Calculations on orthorhombic AgIn₂LiSe₄ [#31] with hybrid DFT (HSE06) yield a calculated least direct gap of 1.60 eV.
Calculations on tetragonal trimolybdenum phosphide [#121] with DFT (PBE) yield a calculated band gap of 0.0 eV. Experimentally, it has a band gap of 0 eV (a metal, no gap).
Calculations on Rb5Ca2Y5Se12 [Pm] with r2SCAN+rVV10 (remark: the crystal is unstable) yield an energy to give off solid Se of 4.02 eV per Se atom.
Calculations on K11Nb11V6O48 [P-3m1] with r2SCAN+rVV10 yield a calculated band gap of 2.1 eV.
Calculations on SrSc2O4 [Cmcm] with DFT (r2SCAN) yield a density of 4.56 g/cm³, an energy above competing phases of 31 meV/atom and a cohesive energy of 6.65 eV/atom. Experimentally, SrSc2O4 (Pnma) has a density of 4.59 g/cm³.
With DFT (r2SCAN), we obtain for hexagonal lithium iodate a net moment of 0.0 μB/atom.
With DFT (r2SCAN), we obtain for tetragonal CsO₇Ta₂Y [#123] a volume of 15 Å³/atom.
Calculations on tetragonal BrEu₂F₂I [#129] with r2SCAN+rVV10 (remark: the magnetic order is undecided) yield a net moment of 0.0 μB/atom.
Calculations on tetragonal Ag₂AlInSe₄ [#82] with r2SCAN+rVV10 yield a net moment of 0.0 μB/atom.
With DFT (PBE), we obtain for oP10-iron tetraboride an energy of formation of -0.2 eV/atom.
With DFT (r2SCAN), we obtain for hexagonal CoNaO₆Pb₂ [#193] a calculated band gap of 1.1 eV.
Calculations on Cr2VO5 [Cmcm] with r2SCAN+U yield an energy of formation of -2.4 eV/atom.
With DFT (r2SCAN), we obtain for tetragonal BaIn₄ [#139] a volume of 30 Å³/atom.
Calculations on Sr3SiO5 [P4/ncc] with DFT (r2SCAN) yield an energy of formation of -3.2 eV/atom.
Calculations on tetragonal LaPt₂Si₂ [#139] with DFT (r2SCAN) yield a volume of 18 Å³/atom.
Calculations on Pb3Te2Se [P-3m1] with r2SCAN+rVV10 yield an energy of formation of -0.5 eV/atom.